Q: What does HSE03+SOC give for ordered InSe0.5S0.5 (space group P2/m, monoclinic)?
A: The computed lowest direct bandgap is 1.796 eV and the direction-averaged hole mass m_h (harmonic mean) is 0.319 m_0.

Task: estimate the r2SCAN result for TiCo2Sn (space group P4/mmm, tetragonal) (remark: doubtful: it includes the strain energy of another functional's geometry).
Answer: E_f -0.21 eV atom⁻¹
As measured, TiCo2Sn (Fm-3m) has a formation enthalpy of -154 kJ/mol (powder, 298 K, high-temperature direct synthesis calorimetry).

Task: estimate the LDA result for SnHgS2 (space group P-1, triclinic).
Answer: mean atomic volume 22.3 Å3/atom

Q: What does r²SCAN+SOC give for a neutral vacancy on the selenium sublattice (site 3 of 7) in TaW3SSe7 (space group Cm, monoclinic) (24-site supercell, all Δμ = 0 relative to the elemental phases) (remark: doubtful: it includes the strain energy of another functional's geometry)?
A: The ΔE_f is 2.39 eV.

Task: estimate the PBEsol+DMFT result for the (010) surface of TaNbP2 (space group Pc) (4.7 Å film).
Answer: max. long-lived d moment (PM state) 0.067 μ_B, largest instantaneous d-shell magnetic moment 1.707 μ_B and quasiparticle mass enhancement 1.046

Q: What does r2SCAN give for a neutral N vacancy in Ta5MoN6 (space group P-6) (36-atom cell)?
A: The avg. 1NN radial relaxation around the defect (+ outward, − inward) is -0.042 angstrom and the largest atomic shift in the host crystal is 0.170 angstrom.

Q: What does rVV10 give for a neutral Ta interstitial in TaTe3 (space group P21/m) (32-atom cell, Ta-rich) (remark: doubtful)?
A: The ΔE_f is 1.33 eV.

Q: What does MGGAC give for PrZnSbO (space group P4/nmm)?
A: The net magnetization is 0.50 μB/atom.